Computed values

With PBEsol0, we obtain for WS2 (space group P63/mmc, no. 194) (at the lattice parameters of WSe2) a calculated band gap of 1.82 eV. When WS2 (layered van der Waals crystal, P63/mmc) is measured, the band gap is 1.4 eV (300 K, ionic liquid-gated ambipolar transistor transfer curves).

Calculations on LiHS (space group Ama2) (+2.25% shear strain between [001] and [010]) with PBEsol yield a wavenumber of the lowest-lying optical phonon at the Brillouin zone centre (negative if imaginary) of 102.4 cm⁻¹, an average electronic part of the relative permittivity of 3.279 and a directionally averaged long-wavelength refractive index of 1.811.